First-principles data

Within r²SCAN+rVV10, Mg₈LiGe₄ in Pm-3m, No. 221 is found to have a magnetic moment of 0.00 Bohr magnetons per atom. Within DFT-HSE06, Ga₅As₃Te₃ in Pmm2, No. 25 is found to have a ΔEf of -0.42 eV atom⁻¹. Within r²SCAN+rVV10, PtNb₂Te₆ in C2/m, No. 12 is found to have a bulk elastic modulus of 42 GPa. Within DFT-HSE06, Ti₂MgCaO₆ in R3, No. 146 is found to have a magnetic moment of 0.00 Bohr magnetons per atom. Within DFT-r2SCAN, CoNi₃O₆ in R-3, No. 148 is found to have a volume of 8.8 Å³/atom. CoTiGe in P-62m, No. 189 was studied in DFT-r2SCAN, where its Wulff shape elongation equals 1, its flatness of the Wulff polyhedron equals 1.087, its mean specific surface energy of the Wulff polyhedron equals 1.90 J/m2, its formation energy at a particle size of 5 nm equals -0.363 eV atom⁻¹ and its degree of sphericity of the equilibrium crystal habit equals 0.93. Co₃Ca₂O₈ in R-3m, No. 166 was studied in DFT-r2SCAN (remark: the magnetic order is undecided), where its maximum local magnetic moment equals 0.79 μ_B, its net magnetization equals 0.24 T and its min(E_non-FM) − EFM equals 0.0 meV per magnetic atom. AlN in Fm-3m (no spin) was studied in DFT-r2SCAN, where its density ρ equals 4.14 g/cc and its cohesive energy (E_coh) equals 5.65 eV atom⁻¹. As measured, AlN (P63mc) has a density of 3.25 g/cm³ (ceramic) and a cohesive energy of 5.76 eV per atom (heats of formation). AlSrSiN₃ in P2₁, No. 4 was studied in a calculation of Ce³⁺'s light (r²SCAN+U ΔSCF and a learned potential's force constants), where its width of each of the two Ce³⁺ emission bands at room temperature equals 238 meV. Within DFT-r2SCAN, interstitial H in Mg5Pd in P-62m is found to have a change in total magnetic moment of the cell on adding one H atom of 0.00 μ_B. rhombohedral bismuth(III) telluride was studied in rev-vdW-DF2, where its mean specific surface energy of the Wulff polyhedron equals 0.31 J/m2, its fraction of the Wulff shape covered by the predominant {hkl} family equals 46 %, its flatness of the Wulff polyhedron equals 2.37, its Wulff shape elongation equals 1, its degree of sphericity of the equilibrium crystal habit equals 0.82 and its formation energy at a particle size of 5 nm equals -0.124 eV atom⁻¹. Within DFT-HSE06, Al₁₀MgO₁₆ in R3m, No. 160 is found to have a volume of 9.3 Å³/atom.